crystal; symmetry; system; theory; volume [Å³ per atom]; observed
NaCl-type CrC; -; -; GGA-PBEsol; 8.2; -
Cs2TiF6; P-3m1; -; GGA-PBEsol; 18.2; volume = 18.59 Å³/atom (295 K, diffraction)
Cd₃ZnTe₂Se₂; Pm; -; PET-OMAD-S (machine-learned potential); 29.6; -
Ba₂ZrNbO₆; P4/mmm; starting from the P4mm structure; MACE-MPA-0 (machine-learned potential); 14.9; -
PtPb₄; P4/nbm; external pressure of 6 GPa; GGA-PBE; 26.2; PtPb4 (P4/nbm) at ambient pressure: volume = 26.55 Å³/atom (diffraction)
wurtzite GaN; P6₃mc; -2% isotropic strain within the (0001) plane; r²SCAN; 11.0; unstrained GaN (P63mc): volume = 11.52 Å³/atom (diffraction)
Sn3S5Se; P3m1; +1.5% uniaxial strain along [0001]; SevenNet-l3i5+D3(BJ) (machine-learned potential); 23.5; -
ordered EuS₀.₅Te₀.₅; P4/mmm; -; GGA-PBE; 30.1; -
PbGeC₂; P4̄m2; -; GGA-PBE; 15.5; -
ordered Ta₀.₅Nb₀.₅P; Imm2; -; RPBE; 16.1; -
CoAl₃; P4/mmm; uniaxially strained by +2.4% along [100]; EAM (force field); 15.3; -
Sc₃InB₂N₆; C2; -; GGA-PBEsol; 12.4; -
NbZrCN; P4/mmm; uniaxially strained by -1.5% along [100]; MACE-MPA-0 (machine-learned potential); 11.7; -
Ba2RuTaO6; P4/mmm; +3% biaxial strain in the (001) plane; PET-OMat-S (machine-learned potential); 14.4; -
Na₂SbNbO₆; R3̄; -; r2SCAN+rVV10; 11.7; -
Si₃CGe₂; Cm; +1% isotropic strain within the (010) plane; GFN1-xTB (tight binding); 18.7; -
Sc₂O₃; R3m; uniaxially strained by +2.4% along [112̄0]; GGA-PBEsol; 12.1; unstrained Sc2O3 (Ia-3): volume = 11.89 Å³/atom (296 K, diffraction)
ZrS2; Pa-3; -; PBE+D3(BJ); 20.7; -
Mn₃Ge; P6₃/mmc; -; PET-OMat-S (machine-learned potential); 11.6; -
MoSTe; R3m; -0.8% isotropic strain within the (0001) plane; optB88-vdW; 21.9; -
elpasolite Cs₂AgInCl₆; -; -; GGA-PBEsol; 27.9; volume = 28.68 Å³/atom (213 K, diffraction)
BaCaTi₂O₆; R3m; -; SevenNet-l3i5+D3(BJ) (machine-learned potential); 12.4; -
Hf₂ZrNbN₄; P6̄m2; -; r²SCAN; 11.4; -
H₂TeO₄; P2₁2₁2₁; -0.75% isotropic strain within the (001) plane; MACE-MPA-0+D3(BJ) (machine-learned potential); 12.0; -
Rb₂SeCl₃I₃; R3m; -; GGA-PBEsol; 35.0; -
fcc Ir; Fm3̄m; external pressure of 4 GPa; r²SCAN; 14.1; Ir (Fm-3m) at ambient pressure: volume = 14.15 Å³/atom (diffraction)
InGaPSb; R3m; -1.5% isotropic strain within the (0001) plane; r2SCAN+D3(BJ)-ATM; 26.4; -
ZrGeSi₂O₈; P2/m; -1% isotropic strain within the (100) plane; GGA-PBE; 9.6; -
GaAlO3; R32; -; r²SCAN; 9.1; -
HfPtSi2; Pmn21; -; PET-OMat-S (machine-learned potential); 15.7; -
NaBeSb; P63/mmc; -; GGA-PBEsol; 22.7; volume = 23.10 Å³/atom (diffraction)
MoAs; I41md; +1% biaxial strain in the (001) plane; revPBE; 16.8; -